Calculated properties

Within HSE06@PBE, K₂PtBr₄ (P4/mmm) (-1% (001) biaxial strain) is found to have a calculated smallest direct gap of 2.780 eV. zinc-blende ZnS (F4̄3m) (+0.5% uniaxial strain parallel to [111]) was studied in DFT (PBEsol) (remark: without LO-TO splitting), where its highest zone-center phonon equals 280 cm-1. In the lab, unstrained ZnS (F-43m) shows a highest zone-centre phonon of 278 cm⁻¹ (at 16 K, by Raman scattering). Within GFN1-xTB (tight binding), GaAl₂P₂As (P3m1) is found to have a volume of 21.9 Å³/atom. Within PET-OMAD-S (machine-learned potential), TiV2B6 (R-3m) is found to have a bulk modulus of 252 GPa. Within DFT (PBE), ZrSiC₂ (P3m1) is found to have a calculated smallest direct gap of 0.857 eV. Hf₃WAl₂C₂ (P3m1) was studied in r2SCAN meta-GGA, where its volume equals 15.5 Å³/atom. Within revPBE, fluorite-type PtGa2 (Fm-3m) is found to have a density of states within about 0.2 eV of the Fermi level of 0.431 states/eV per atom, a mean Fermi velocity of 9.554 10⁵ m/s, a shear modulus (Hill average) of 20.64 GPa, a Young's modulus (Hill average) of 58.03 GPa, an elastic constant C11 of 124.2 GPa and an elastic constant C12 of 91.67 GPa. Sn2Cu (P-3m1) was studied in DFT (PBEsol), where its resistivity times mean free path, ρλ (in the basal plane) equals 7.053 10⁻¹⁶ Ω m² and its resistivity times mean free path, ρλ (along c) equals 10.25 10⁻¹⁶ Ω m².